Computed values

Q: What does DFT-r2SCAN give for Hf4 N2 Ni1 (space group Cmcm)?
A: The shear modulus is 124 GPa and the Young's modulus is 311 GPa.

Task: estimate the the study of a defect (r2SCAN, against HSE06's band edges) result for a Fe interstitial in N11 Si6 Y3 (space group P4bm).
Answer: defect's formation energy in mid-gap, under the growth that favours it 2.27 eV and interstitial's formation energy in mid-gap, from its element 2.27 eV

Task: estimate the DFT-r2SCAN result for the (011) surface of Sr7CaCr8O32 (space group P1) (no spin).
Answer: surface energy 0.4 J/m²

Task: estimate the DFT-r2SCAN result for La2MgIrO6 (space group P21/c).
Answer: largest atomic moment 0.45 μB, magnetisation 0.00 T and lead of parallel spins over the best other order -4 meV per magnetic atom
Experimentally, La2MgIrO6 (P21/c) has an ordered moment of 0.6 μB (for Ir, new refinement of earlier neutron powder data).

Q: What does DFT-r2SCAN give for Y5TeSe4 (space group C2/m)?
A: The volume is 25 Å³ per atom.

Q: What does DFT-HSE06 give for Ag2 Ba1 Hg2 O4 (space group P4/nbm)?
A: The calculated least direct gap is 2.46 eV and the calculated band gap with spin-orbit coupling is 1.96 eV.

Task: estimate the DFT-r2SCAN result for a (10-11) slab of Mg2 Rh1 Zn3 (space group R-3m) (remark: on (10−11), C next to Zn, H to Rh).
Answer: energy of CH4's fragments side by side in r2SCAN -0.34 eV

Task: estimate the r2SCAN+rVV10 result for C6 N6 O3 (space group P63/m).
Answer: density 1.79 g/cm³, energy above competing phases 507 meV/atom and cohesive energy 5.50 eV/atom

Q: What does DFT-r2SCAN give for Ag2 F5 Pd1 (space group C2/c)?
A: The largest atomic moment is 0.52 μB, the magnetisation is 0.00 T and the lead of parallel spins over the best other order is -89 meV per magnetic atom.

Task: estimate the DFT-HSE06 result for CuGa5Te8 (space group P-42m).
Answer: calculated least direct gap 1.08 eV

Task: estimate the r2SCAN+rVV10 result for a (010) slab of H2 K1 O4 P1 (space group P-1).
Answer: semilocal electron affinity 1.13 eV and semilocal ionisation energy 7.15 eV

Task: estimate the DFT-r2SCAN result for Ba2 S8 Zr3 (space group C2/m).
Answer: volume 28 Å³ per atom

Task: estimate the r2SCANh result for Ge16 O48 Pd1 Sr15 (space group I4/mmm) (spin-unpolarized).
Answer: formation energy -2.3 eV per atom

Task: estimate the DFT-r2SCAN result for As2 Mn1 Na2 (space group Ibam).
Answer: net magnetic moment 0.6 μB per atom

Q: What does HSE06+D3 give for B1 Cu2 In1 Se4 (space group I-4)?
A: The formation energy is -0.4 eV per atom.

Q: What does DFT-r2SCAN give for As1 C1 Hf3 (space group Cmcm)?
A: The adsorption energy of F by r2SCAN is -2.848 eV.

Q: What does r2SCAN+rVV10 give for In3 Ru1 (space group P42/mnm)?
A: The formation energy is -0.2 eV per atom.

Task: estimate the DFT-r2SCAN result for InAl2Sb3 (space group Cc).
Answer: volume 31 Å³ per atom

Q: What does r2SCAN+rVV10 give for a (100) slab of O4 Sn1 Zn2 (space group P4122)?
A: The surface energy is 1.4 J/m².

Q: What does DFT-r2SCAN give for Al4 As2 O9 (space group Pbam)?
A: The bulk modulus is 123 GPa.

Q: What does DFT-r2SCAN give for a (0001) slab of C1 Ga1 Hf2 (space group P63/mmc)?
A: The adsorption energy of H by r2SCAN is -1.61 eV, the adsorption energy of N by r2SCAN is -3.17 eV and the adsorption energy of H less that of N by r2SCAN is 1.56 eV.

Q: What does DFT-PBEsol give for a (001) slab of α-PbO2-type GeO2?
A: The surface energy is 1.4 J/m².

Q: What does r2SCAN+rVV10 give for AgZn2InTe4 (space group I-4)?
A: The net magnetic moment is 0.0 μB per atom.

Q: What does r2SCAN+rVV10 give for Sc2 Te3 (space group Fddd) (spin-unpolarized)?
A: The density is 5.29 g/cm³ and the cohesive energy is 4.63 eV/atom.
When Sc2 Te3 (phase not stated) is measured, the density is 5.29 g/cm³ and the cohesive energy is 4.38 eV per atom (heats of formation).